1. Zr2VN3 in P-3m1: MACE-MPA-0 (machine-learned potential) B0 235 GPa
2. akimotoite (MgSiO3) in R-3, at 6 GPa: PET-OMAD-S (machine-learned potential) B0 225 GPa; vs expt.: MgSiO3 (ilmenite, R-3) at ambient pressure: bulk modulus 212 GPa (Brillouin scattering)
3. MgCdHgS3 in P3m1: PBEsol (remark: without LO-TO splitting) maximum zone-center phonon frequency (no LO-TO splitting) 346 cm⁻¹
4. LiBC (lithium borocarbide) in P6_3/mmc, P = 12 GPa: PBEsol (remark: without LO-TO splitting) maximum zone-center phonon frequency (no LO-TO splitting) 1243 cm⁻¹; vs expt.: LiBC (hexagonal layered, P63/mmc) at ambient pressure: highest zone-centre phonon 1174 cm⁻¹ (powder, 300 K, infrared reflectivity with oscillator fit)
5. rock-salt calcium oxide: PET-OMat-S (machine-learned potential) average lattice thermal conductivity at 300 K 20.85 W m-1 K-1, Tr(κL)/3 at 300 K with zero isotopic mass variance 21.51 W m-1 K-1; vs expt.: thermal conductivity 30 W/(m K) (300 K)
6. zinc-blende indium phosphide in F-43m: PBEsol average lattice thermal conductivity at 300 K 62.07 W m-1 K-1, Tr(κL)/3 at 300 K with zero isotopic mass variance 62.71 W m-1 K-1; vs expt.: thermal conductivity 67 W/(m K) (298 K)
7. antiperovskite InLa3N: PBEsol average volume per atom 26.0 Å³/atom; vs expt.: volume 26.96 Å³/atom (diffraction)
8. Ag2InSb in P-6m2: optB88-vdW E_form 0.05 eV/atom